Simulation summary

rhombohedral SbFeO3 (R3m, No. 160), uniaxial strain ∥ [1-100]: +4.5% by DFT-LDA => atomic volume 11.4 Å³/atom
rhombohedral ordered Al0.5Ga1.5O3 (R3, No. 146) by PET-OMAD-S (machine-learned potential) => atomic volume 9.4 Å³/atom
tetragonal EuPt2As2 (P4/nmm, No. 129) by PBE+U => atomic volume 20.3 Å³/atom
hexagonal LiAg3 (P63/mmc, No. 194), (0001)-plane biaxial strain: +3% by DFT (PBEsol) => atomic volume 16.6 Å³/atom
rhombohedral ordered Sc0.625Al0.375N (R-3m, No. 166), uniaxial strain ∥ [1-100]: -4.5% by SevenNet-l3i5+D3(BJ) (machine-learned potential) => atomic volume 9.8 Å³/atom
ScPb2SbO6 (I4/mmm) by DFT (PBE) => atomic volume 13.7 Å³/atom
rhombohedral BAlAsSb (R3m, No. 160) by PBE+D3(BJ) => atomic volume 20.5 Å³/atom
trigonal Co2NiCu2 (P3m1, No. 156), uniaxial strain ∥ [0001]: -1.5% by DFT (PBEsol) => atomic volume 10.7 Å³/atom
face-centered cubic metallic rhodium, under 5 GPa by WC => atomic volume 13.4 Å³/atom [experiment: Rh (Fm-3m) at ambient pressure: volume 13.75 Å³/atom (diffraction)]
tetragonal ordered Cd0.5Zn0.5O (P4/mmm, No. 123) by rev-vdW-DF2 => atomic volume 12.3 Å³/atom
cubic AgPb (Pm-3m, No. 221) by PET-OMat-S (machine-learned potential) => atomic volume 24.5 Å³/atom
A15 trichromium silicide, (110)-plane biaxial strain: -2% by r2SCAN meta-GGA => atomic volume 10.9 Å³/atom [experiment: unstrained Cr3Si (Pm-3n): volume 11.81 Å³/atom (diffraction)]